DFT results

| formula | space group | system | functional | remark | result | measured |
|---|---|---|---|---|---|---|
| rhombohedral RbYS₂ | R3̄m | - | DFT-LDA | - | single-crystal elastic constant C33 92.22 GPa; single-crystal elastic constant C44 33.01 GPa; Poisson's ratio (Hill) 0.248; isotropic aggregate VP 4.917 km/s; transverse sound velocity vt of the polycrystalline aggregate 2.846 km/s; ΘD (elastic) 319.7 K | - |
| trigonal AlBN₂ | P3m1 | - | r2SCAN meta-GGA | - | average electron effective mass 0.49 m_e | - |
| rhombohedral HfNbB₂ | R3̄m | - | r2SCAN meta-GGA | - | minimum optical phonon frequency ω_min at the Γ point (imaginary modes negative) 181.4 1/cm | - |
| C | Fd-3m | - | r2SCAN meta-GGA | - | average volume per atom 5.6 Å^3/atom | volume 5.67 Å³/atom (303 K, diffraction) |
| tetragonal ordered Mg₀.₅Zn₀.₅O | P4/mmm | - | HSE06 hybrid DFT | doubtful: it includes the strain energy of another functional's geometry | excess enthalpy over a mechanical mixture of Fm3̄m MgO and Fm3̄m ZnO -3.807 meV/atom | - |
| cubic rhenium trioxide | - | at 15 GPa | revPBE | - | density of states within about 0.2 eV of the Fermi energy 0.205 states/eV per atom; average electron speed at the Fermi level 9.133 10⁵ m/s | - |
| loellingite iron diarsenide | - | at 20 GPa | PET-OMAD-S (machine-learned potential) | - | mean phonon thermal conductivity κph at a temperature of 300 K 64.28 W/(m K); Tr(κL)/3 at 300 K with zero isotopic mass variance 64.73 W/(m K) | - |
| tetragonal sodium beryllate | I4/mmm | - | DFT (PBEsol) | - | average volume per atom 12.9 Å^3/atom | Na2BeO2 (P21): volume 11.89 Å³/atom (diffraction) |